Calculated properties

With WC, we obtain for TiCu in P-6m2 (at 3 GPa) a density of states within about 0.2 eV of the Fermi energy of 1.115 states/eV per atom and an average Fermi velocity of 2.829 10⁵ m/s.

With r2SCAN, we obtain for dhcp aluminum (ε_biax = +3% in the (0001) plane, all other strains zero) a lowest ω_opt(Γ) (< 0 if imaginary) of 90.49 cm-1.

With LDA, we obtain for SrCaTa2O6 in I-42m (+3% biaxial strain in the (110) plane) a density of states within about 0.2 eV of the Fermi energy of 0.267 states/eV per atom.

With SCAN, we obtain for Na3NbO8 in I-42m (remark: doubtful: it includes the strain energy of another functional's geometry) a formation energy of -1.54 eV per atom.

Calculations on FeCoNi2 in Pmm2 (ε_[001] = -1%, uniaxial) with r2SCAN yield a density of states within about 0.2 eV of the Fermi energy of 0.891 states/eV per atom, an average Fermi velocity of 2.979 10⁵ m/s, a near-EF spin polarization of -68.42 % and a maximum local spin moment of 2.956 μB.

With LDA+U, we obtain for MoNbTi2O8 in C2/m (at 4 GPa) a magnetization M of 0.19 μB per atom.

Calculations on MgGe2TiO5 in P3m1 with r2SCAN+rVV10 (remark: doubtful) yield a me* of 1.54 m₀.

Calculations on SrTiO3 in P4mm (+1.6% biaxial strain in the (001) plane, other dimensions held) with rigid-ion Morse (force field) (remark: doubtful; without LO-TO splitting) yield an ω_max(Γ) of 667 cm-1. When unstrained SrTiO3 (cubic perovskite, Pm-3m) is measured, the highest zone-centre phonon is 544 cm⁻¹ (single crystal, 300 K, infrared ellipsometry).

Calculations on Li2NiHfS4 in P2/m with PET-OMat-S (machine-learned potential) yield a bulk modulus of 51 GPa.

With SevenNet-0+D3(BJ) (machine-learned potential), we obtain for BeO in F-43m a bulk modulus of 232 GPa. When BeO (P63mc) is measured, the bulk modulus is 220.1 GPa (adiabatic).

Calculations on CaHgOS in P6_3mc (biaxial ε∥ = +1.6%, (0001) plane) with r2SCAN yield a calculated lowest direct bandgap of 1.188 eV.

Calculations on Al5BN6 in R3 (+1% biaxial strain in the (0001) plane) with PBE0@PBE yield a calculated lowest direct bandgap of 6.244 eV.